Calculated properties

## rhombohedral ZnCdGe2O6 [#146]
SevenNet-l3i5 (machine-learned potential) results
volume per atom: 11.1 Å3/atom

## orthorhombic AlP3N4 [#25]
PBE+D3(BJ) results
volume per atom: 11.3 Å3/atom

## tetragonal CuZnCeO4 [#107]
DFT-PBEsol results
volume per atom: 11.9 Å3/atom

## tetragonal Sn2Sc2Ca [#99]
PET-OMAD-S (machine-learned potential) results
volume per atom: 33.6 Å3/atom

## cubic perovskite SnSrO3
rigid-ion Morse (force field) results
volume per atom: 13.5 Å3/atom
lab value: SnSrO3 (Pnma): volume 13.13 Å³/atom (diffraction)

## Pd3Sn2Sb2 [Cm]
DFT-PBEsol results
volume per atom: 20.6 Å3/atom

## tetragonal Sb2O5 [#139]
SevenNet-l3i5 (machine-learned potential) results
volume per atom: 19.0 Å3/atom
lab value: Sb2O5 (C2/c): volume 11.37 Å³/atom (diffraction)

## Rh2P [Fm-3m]
DFT-r2SCAN results
volume per atom: 14.0 Å3/atom
lab value: volume 13.85 Å³/atom (diffraction)